| compound | space group | system | method | remark | result | observed |
|---|---|---|---|---|---|---|
| A-La2O3 | - | - | PBEsol | - | average volume per atom 15.9 Å³ per atom | La2O3 (Ia-3): volume = 18.62 Å³/atom (diffraction) |
| monoclinic AlIn5As6(0 1 0) surface | #8 | 6.4 Å thick film | PET-OMAD-S (machine-learned potential) | - | surface energy 0.56 J/m^2 | - |
| TiGaSb | Fdd2 | - | SCAN | - | density of states within about 0.2 eV of the Fermi energy 0.356 states/eV per atom | - |
| orthorhombic Sn2GeSiO8 | #35 | - | HSE06 | - | calculated largest Eg near the Fermi energy 2.977 eV; calculated energy of the lowest unoccupied state relative to the highest occupied state 2.977 eV | - |
| InTe | R3m | sheet, 1 layer | PBEsol+D3(BJ) | - | CBM depth below vacuum 3.64 eV | - |
| C15 SrPd2 | - | neutral Sr vacancy (V_Sr), 24-atom supercell, Pd-rich conditions | PET-MAD-S 1.6 (machine-learned potential) | - | E_form -0.12 eV | - |
| Hf3ZrSe7Te | - | ultrathin sheet | PBE | doubtful | work function Φ 4.99 eV | - |
| rhombohedral HfTaC2(10-10) surface | #166 | 3.7 Å thick film | SevenNet-l3i5 (machine-learned potential) | - | surface energy 2.59 J/m^2 | - |
| orthorhombic TiVO4(1 0 0) surface | #65 | 12.9 Å thick film | PBE | - | magnetic moment 0.17 μB/atom | - |
| PbSi3C3Sn | - | P substituting for C (site 1 of 3) in a sheet, 16.7% P | PW91 | doubtful | density of states within about 0.4 eV of the Fermi energy 0.110 states/eV per atom | - |
| orthorhombic Hf3Nb5C5N3 | #38 | - | PBE | - | density of states within about 0.4 eV of the Fermi energy 0.320 states/eV per atom | - |
| RhCo | P-6m2 | (11-20) surface, 7.9 Å film | LDA | - | work function Φ 4.79 eV | - |
| SnGeSSe | R3m | (11-20) surface, 4.0 Å film | PET-OMat-S (machine-learned potential) | - | surface energy 0.13 J/m^2 | - |
| orthorhombic TiFeB2(1 1 0) surface | #31 | 8.0 Å thick film | PBE | not the ground state | surface energy 2.91 J/m^2 | - |
| InAlNSb | P3m1 | - | PBEsol | - | frequency of the lowest Γ-point optical mode (negative values denote imaginary frequencies) 60.66 cm⁻¹ | - |
| monoclinic CaV2O6(1 1 0) surface | #12 | 3.5 Å thick film | PBEsol | - | valence band maximum below the vacuum level 6.98 eV | - |
| orthorhombic HfPtGe2(1 0 0) surface | #31 | 5.8 Å thick film | PBEsol | - | work function Φ 4.32 eV | - |
| triclinic Na7Al3O8 | #2 | neutral Na vacancy (V_Na) (site 4 of 7), calculated in a cell of 36 atoms | r2SCAN | - | net magnetic moment of the simulation cell (spin only) 1 Bohr magnetons; largest local magnetic moment (spin contribution) 0.231 Bohr magnetons | - |
| trigonal In3P2As | #156 | - | HSE06@PBE | - | calculated smallest valence-to-conduction band gap at the same k-point 0.824 eV | - |
| orthorhombic SnSiO4(1 0 0) surface | #31 | 7.4 Å thick film | PBEsol | - | valence band maximum below the vacuum level 6.48 eV | - |
| trigonal CdAs2O6(11-20) surface | #162 | 9.8 Å thick film | AM05 | - | calculated smallest valence-to-conduction band gap at the same k-point 1.469 eV | - |
| orthorhombic PdSeS(1 0 0) surface | #29 | 11.7 Å thick film | PBE | - | surface energy 0.46 J/m^2 | - |
| Ga3P2As | Imm2 | - | LDA | - | calculated band gap 1.35 eV | - |
| SnO2 | I-4 | - | MACE-MPA-0 (machine-learned potential) | - | average volume per atom 24.5 Å³ per atom | SnO2 (P42/mnm): volume = 11.92 Å³/atom (diffraction) |